CdAs₂ (No. 98)
functional: r²SCAN
remark: without LO-TO splitting
maximum zone-center phonon frequency (no LO-TO splitting): 255 cm⁻¹

Pt₃Ag₅ (No. 166)
functional: HSE06
cell volume per atom: 16.4 A^3/atom

Cu3Au-type PtNi₃
functional: r²SCAN+rVV10
cell volume per atom: 11.8 A^3/atom

scheelite-type CaMoO₄ (No. 88)
functional: G0W0+BSE
binding energy of the first direct exciton: 1.383 eV
lowest bright exciton energy: 4.461 eV
real part of the complex refractive index at 589 nm with excitonic effects: 2.012
experimental value: refractive index = 1.974 (powellite, tetragonal, at 589 nm)

Sc₃ZrO (No. 221)
functional: r²SCAN
cell volume per atom: 18.6 A^3/atom

HfZrSnN (No. 187)
functional: HSE06
calculated energy gap: 0.00 eV

CuAu-ordered Ga₀.₅Al₀.₅N (No. 115)
functional: r²SCAN
E − E(R3m): -4.16 meV per atom

CuTiP₂ (No. 129), constrained to the CuZrP₂ lattice
functional: PBEsol
room-temperature resistivity: 39.7 μΩ·cm

2H-WS₂, uniaxially strained by +2.25% along [11-20], zero transverse strain
functional: TASK
calculated direct gap E_g,dir: 1.844 eV
experimental value: WS2 (P63/mmc): smallest direct gap = 1.97 eV (roughly, as the A exciton's energy, at an unstated temperature, by spectroscopic ellipsometry, on exfoliated multilayer flakes)

LiYSTe (No. 156)
functional: HSE06
calculated direct gap E_g,dir: 3.349 eV

LiSr₂NSe (No. 123)
functional: CAM-B3LYP
calculated direct gap E_g,dir: 4.131 eV
median energy of optical transitions: 9.324 eV

Ca₂AlCoO₅ (No. 1)
functional: HSE06
remark: not the ground state
net spin moment: 0.33 Bohr magnetons per atom

HfZr3Ag8 (Immm)
functional: PET-OMAD-S (machine-learned potential)
remark: without LO-TO splitting
maximum zone-center phonon frequency (no LO-TO splitting): 194 cm⁻¹

Sr₃SiO₅ (No. 215), constrained to the Ba₃SiO₅ lattice
functional: PBEsol
calculated direct gap E_g,dir: 2.614 eV

NaBaTeF (No. 129)
functional: G0W0+BSE
binding energy of the first direct exciton: 0.486 eV
real part of the complex refractive index at 589 nm with excitonic effects: 2.146

Mg₂CdZnO₄ (No. 160), +2% [0001] uniaxial strain
functional: PBEsol
strain averaged over the two transverse directions: -0.506 %

ordered Si₀.₁₂₅Ge₀.₈₇₅ (No. 115), -2% [110] uniaxial strain
functional: LDA
remark: doubtful: the gap is so narrow that the bands may be crossed or inverted
calculated energy gap: 0.04 eV

MoAgZn₂ (No. 123)
functional: WC
formation energy per atom: 0.03 eV per atom

V5W3 (Cmmm), on the lattice of Ta5W3
functional: PBEsol
density of states within about 0.2 eV of the Fermi energy: 1.405 states/eV per atom

zinc blende Sn₀.₅Ge₀.₅, +4.5% equibiaxial strain in (001)
functional: PET-OMat-S (machine-learned potential)
cell volume per atom: 31.4 A^3/atom

Rb₂NaRhI₂Br₄ (No. 12)
functional: r²SCAN
remark: doubtful: the cell and its end members may not have kept one structure
enthalpy of mixing ΔH_mix from the P-3m1 end members Rb₂NaRhBr₆ and Rb₂NaRhI₆: -2.930 meV per atom

Mg₃Zn₃SnO₈ (No. 12)
functional: SevenNet-l3i5 (machine-learned potential)
polycrystalline shear modulus in the Voigt-Reuss-Hill approximation: 59.50 GPa
modulus of elasticity (Hill average): 154.9 GPa
ν_H: 0.301
speed of sound (longitudinal, polycrystalline): 6.346 km/s
transverse wave speed c_T in a polycrystalline solid: 3.383 km/s
elastic Debye temperature θ_D: 506.2 K

Co2NbSi2 (I4/mmm)
functional: PBEsol
elastic stiffness coefficient c33: 389.7 GPa
elastic stiffness coefficient c44: 107.7 GPa
ν_H: 0.276
speed of sound (longitudinal, polycrystalline): 7.309 km/s
transverse wave speed c_T in a polycrystalline solid: 4.065 km/s
elastic Debye temperature θ_D: 581.1 K

LaGaSe2 (P21)
functional: PET-MAD-S 1.6 (machine-learned potential)
formation energy per atom: -1.53 eV per atom